First-principles data

With r2SCAN meta-GGA, we obtain for Fe2CoPtN [P4/mmm] an E_f of -0.2 eV/atom.

Calculations on K2LiVO4 [I-4] with HSE06 hybrid DFT yield a computed smallest valence-to-conduction band separation at the same k-point of 5.65 eV.

Calculations on K2CoCl4 [P2_1/m] with r2SCAN meta-GGA yield a magnetization M of 0.0 μ_B/atom.

Calculations on Fe3VO6 [Cm] with r2SCAN+U+rVV10 yield an E_f of -1.9 eV/atom.

Calculations on ThPtAl2 [Cmcm] (spin-restricted) with r2SCAN meta-GGA yield a volume of 20 Å³ per atom.

Calculations on Zn3H2Cl4 [C222] with r2SCAN meta-GGA yield a volume of 22 Å³ per atom.

Calculations on Ba2SrCl6 [P-3m1] with r2SCAN+rVV10 yield an E_f of -3.0 eV/atom.

With r2SCAN+rVV10, we obtain for PbBiTh4N4 [Cmme] a crystal density of 9.98 g/cm^3, an E_hull (compound itself excluded from the hull) of -5 meV/atom, a cohesive energy (E_coh) of 6.69 eV/atom and a DOS(E_F) of 0.37 per eV per atom.

Calculations on In2Te3 [Cc] with HSEsol yield a computed smallest valence-to-conduction band separation at the same k-point of 1.30 eV, a crystal density of 5.77 g/cm^3 and an E_hull (compound itself excluded from the hull) of -6 meV/atom. In experiments on In2Te3 (F-43m), the smallest direct gap is 1.14 eV (298 K) and the density is 5.798 g/cm³ (X-ray).

Calculations on Ca2SnVO6 [P21/c] with r2SCAN+U yield a magnetization M of 0.1 μ_B/atom.

Calculations on Fe2W2O9 [I4/m] with DFT (PBE) yield a magnetization M of 0.0 μ_B/atom.

With r2SCAN+U, we obtain for Zr2TiO3 [P-62m] (remark: the magnetic order is undecided) a magnetization M of 0.0 μ_B/atom.

With r2SCAN meta-GGA, we obtain for MoFeAl4 [F222] a volume of 14 Å³ per atom.

With PBEsol+DMFT at 600 K with a fixed double counting, we obtain for Mn5Co8Ge3 [Pm-3m] (double counting: fixed, kelvin: 600) a DMFT magnetic-ion character of the band-edge states (lesser of the two edge values, 0 if there is no gap or a broad band defines it) of 0.0 %.

With DFT (PBE), we obtain for NaH [Fm-3m] a crystal density of 1.41 g/cm^3, an E_hull (compound itself excluded from the hull) of -196 meV/atom and a cohesive energy (E_coh) of 1.87 eV/atom. In the lab, it shows a density of 1.4 g/cm³ (rock-salt) and a cohesive energy of 91.8 kcal/mol (298 K).

With r2SCAN+U+rVV10, we obtain for K3LiNiCl6 [R-3m] an E_f of -1.8 eV/atom.

Calculations on Cs2AuSbCl6 [I4/mmm] with r2SCAN meta-GGA yield a magnetization M of 0.0 μ_B/atom.

With DFT (PBE), we obtain for CsSmGeS4 [P2_1] (remark: 4f levels left out) a computed smallest valence-to-conduction band separation at the same k-point of 2.46 eV.

Calculations on NbW8Mo [R3m] with r2SCAN meta-GGA yield a magnetization M of 0.0 μ_B/atom.

With r2SCAN meta-GGA, we obtain for U3Co13B2 [P6/mmm] a volume of 12 Å³ per atom.

With DFT (PBE), we obtain for HfSi3C4 [R3m] a crystal density of 5.71 g/cm^3, an E_hull (compound itself excluded from the hull) of 276 meV/atom and a cohesive energy (E_coh) of 6.55 eV/atom.

Calculations on (Se4S4)(Cl2)4 [I4] with r2SCAN+D4 yield a crystal density of 2.37 g/cm^3.

Calculations on Pr2O2Se [Amm2] with DFT (PBE) yield a crystal density of 6.00 g/cm^3 and an E_hull (compound itself excluded from the hull) of 38 meV/atom. Experimentally, Pr2O2Se (hexagonal, P-3m1) has a density of 6.65 g/cm³.

Calculations on PbThF6 [P321] with r2SCAN meta-GGA yield a magnetization M of 0.0 μ_B/atom.

Calculations on Zn3In2S6 [P3m1] with r2SCAN+rVV10 yield a crystal density of 4.38 g/cm^3, an E_hull (compound itself excluded from the hull) of 79 meV/atom and a cohesive energy (E_coh) of 3.43 eV/atom. In experiments on Zn3In2S6 (hexagonal), the density is 4.23 g/cm³.

With DFT (PBE), we obtain for LiCuMoO4 [I-4] a crystal density of 3.90 g/cm^3, an E_hull (compound itself excluded from the hull) of 48 meV/atom and a cohesive energy (E_coh) of 5.12 eV/atom.

Calculations on La3BiSe3 [C2] with HSE06 hybrid DFT yield a computed band gap of 0.7 eV.

With r2SCAN meta-GGA, we obtain for Mn5GaO8 [I-4m2] a computed band gap of 0.0 eV.

Calculations on Ba2ZnP2 [Ibam] with HSE06 hybrid DFT yield a computed smallest valence-to-conduction band separation at the same k-point of 1.39 eV.

Calculations on BaYCo2O5 [P4/mmm] with r2SCAN+U+rVV10 yield an E_f of -2.4 eV/atom. In the lab, BaYCo2O5 (P4/mmm) shows a formation enthalpy of -2044 kJ/mol, or -2.354 eV per atom (with 5.018 oxygen atoms per formula unit, at 298 K, by solution calorimetry).

Calculations on V2O5 [C2/m] with r2SCAN+rVV10 yield a conduction-band effective mass of 3.96 m_e.

Calculations on Mg6Al2O9 [P-31m] with r2SCANh yield a volume of 9 Å³ per atom.